Compound; Symmetry; Case; Method; Remark; Result; lab value
orthorhombic Cu3Ni(001) surface; Pmmn, No. 59; slab thickness = 12.9 Å; HSE06 hybrid DFT; -; computed energy band gap 0.00 eV; bulk Cu0.75Ni0.25 (alloy, Fm-3m): band gap = 0 eV (metallic, no gap)
tetragonal BiSnGa(110) surface; I4mm, No. 107; slab thickness = 12.2 Å; MVS; -; computed energy band gap 0.00 eV; -
IrGe4; P3121; Lu substituting for Ir, 1 in 6; TM; -; density of states N(E) averaged over approximately E_F ± 0.4 eV 0.302 states/eV per atom; -
orthorhombic InNi2Zr2(110) surface; Cmmm, No. 65; slab thickness = 15.0 Å; MVS; -; density of states N(E) averaged over approximately E_F ± 0.2 eV 0.812 states/eV per atom; -
hexagonal In3Pd2Sc3; P-62m, No. 189; -; PBEsol+DMFT; -; "highest long-lived on-site d-electron moment in the paramagnetic (PM) phase 0.016 Bohr magnetons; instantaneous d-shell moment (maximum over sites) 0.750 Bohr magnetons; effective mass enhancement 1.002"; -
NiCoFe3; -; (11-20)-oriented film, t ≈ 7 Å, outermost Fe atoms replaced with Ru; DFT (PBEsol); doubtful; workfunction 4.58 eV; -
monoclinic Pb2SSe; Cm, No. 8; neutral interstitial hydrogen atom (H_i), supercell size: 36 atoms; HSE06 hybrid DFT; -; "computed maximum gap around the Fermi energy 0.751 eV; computed energy separation between the highest filled and lowest empty states 0.000 eV"; undoped PbS0.5Se0.5 (alloy, Fm-3m): band gap = 0.33 eV (300 K)
tetragonal CaSr4Te5(110) surface; I4/mmm, No. 139; slab thickness = 13.1 Å; HSE06 hybrid DFT; -; computed energy band gap 2.60 eV; -
orthorhombic FeNb8(010) surface; Fmmm, No. 69; slab thickness = 4.8 Å; HSE06 hybrid DFT; -; computed energy band gap 0.00 eV; -
rhombohedral TlRbI2(10-10) surface; R-3m, No. 166; slab thickness = 8.7 Å; N12-SX; -; computed E_g^dir 3.286 eV; -
Pt3MnO8; -; antimony dopant on a platinum site (Sb_Pt) in a sheet, 1/9 substitution; r2SCAN+rVV10; -; E_vac − E_CBM 6.08 eV; -
trigonal PtHfSe2Te2; P-3m1, No. 164; neutral selenium-on-tellurium antisite defect (Se_Te), 24-atom supercell, referenced to the pure elements; MACE-MPA-0 (machine-learned potential); doubtful: it includes the strain energy of another functional's geometry; formation energy -0.97 eV; -
tetragonal Zn3Rh4Sb; I4/mmm, No. 139; cadmium dopant on an antimony site (Cd_Sb), 1/4 substitution; r2SCAN+rVV10; -; substitution energy E_sub 0.94 eV; -
hexagonal Hf4SbAs2P; P-6m2, No. 187; lead dopant on an antimony site (Pb_Sb), 1/4 substitution; PET-OMat-S (machine-learned potential); -; substitution energy E_sub 1.16 eV; -
monoclinic Re2Mo2S5TeSe2; Pm, No. 6; -; PET-MAD-S 1.6 (machine-learned potential); doubtful: it includes the strain energy of another functional's geometry; formation energy per atom -0.54 eV atom⁻¹; -
monoclinic Zn2Mg4S4TeSe; Cm, No. 8; -; r2SCAN meta-GGA; -; V/N 23.7 A^3/atom; -
hexagonal Pb2InLa6; P-62m, No. 189; -; HSE06 hybrid DFT; -; computed energy band gap 0.00 eV; -
α-Pd3Nb; -; silicon dopant on a palladium site (Si_Pd) (site 2 of 2), 1/27 substitution; PET-OMat-S (machine-learned potential); -; substitution energy E_sub 0.37 eV; -
monoclinic Y4SbAsSe2; P2/m, No. 10; germanium dopant on an antimony site (Ge_Sb), 1/4 substitution; HSE06 hybrid DFT; -; density of states N(E) averaged over approximately E_F ± 0.4 eV 0.287 states/eV per atom; -
trigonal TiHf3S2Se6; P3m1, No. 156; antimony dopant on a selenium site (Sb_Se) (site 4 of 6), 1/18 substitution; rVV10; -; substitution energy E_sub 2.46 eV; -
La2Rh2In; P4/mbm; (100) surface, 11.4 Å film; HSE12; -; computed energy band gap 0.00 eV; -
hexagonal CuSc4C2Sb; P-6m2, No. 187; neutral carbon vacancy defect (Vac_C), 32-atom supercell, referenced to the pure elements; HSE06 hybrid DFT; doubtful: it includes the strain energy of another functional's geometry; formation energy 2.00 eV; -
MgAgCl3; P-31m; Al substituting for Mg, 1 in 6; r2SCAN meta-GGA; -; substitution energy E_sub 3.19 eV; -
triclinic Al2In4P5Sb; P1, No. 1; neutral antimony self-interstitial (Sb_i), supercell size: 48 atoms; r2SCAN meta-GGA; -; "computed maximum gap around the Fermi energy 0.503 eV; computed energy separation between the highest filled and lowest empty states 0.000 eV"; -
Cs2Zn3S4; Ibam; Ga substituting for Zn (site 2 of 2), 1 in 12; r2SCAN meta-GGA; -; substitution energy E_sub 1.56 eV; -
orthorhombic Cu2Tl2GeTe4(110) surface; Fmm2, No. 42; slab thickness = 8.3 Å; HSE06 hybrid DFT; -; "⟨d_NN⟩ 2.732 Å; film thickness t from the outermost nuclear positions 7.313 Å; closest atom–atom distance 2.551 Å"; -
Ta4InSe4S4; F-43m; (001) surface, 10.4 Å film; TM; doubtful: it includes the strain energy of another functional's geometry; surface energy per unit area 0.41 J m-2; -
Pb2Sn2Se3Te; Amm2; -; TASK; -; electron effective mass m* 0.24 m₀; -
Ni8ZnSi2; Immm; (001) surface, 10.6 Å film; HSE06 hybrid DFT; doubtful: it includes the strain energy of another functional's geometry; surface energy per unit area 2.35 J m-2; -
orthorhombic NiZrGe(001) surface; Pnma, No. 62; slab thickness = 7.3 Å; HISS; doubtful: it includes the strain energy of another functional's geometry; surface energy per unit area 2.70 J m-2; -
tetragonal GaRh4Ir2Mo; P4/mmm, No. 123; -; r2SCAN meta-GGA; -; "mass density 14.24 g/cm^3; ⟨d_NN⟩ 2.683 Å; a-axis length 5.407 Å; lattice parameter c 3.837 Å; Rh–neighbour distance averaged over the 12 closest atoms 2.707 Å; Ir–neighbour distance averaged over the 12 closest atoms 2.707 Å"; -
trigonal AlGa2As3; P31m, No. 157; -; DFT (PBEsol); -; formation energy per atom -0.35 eV atom⁻¹; -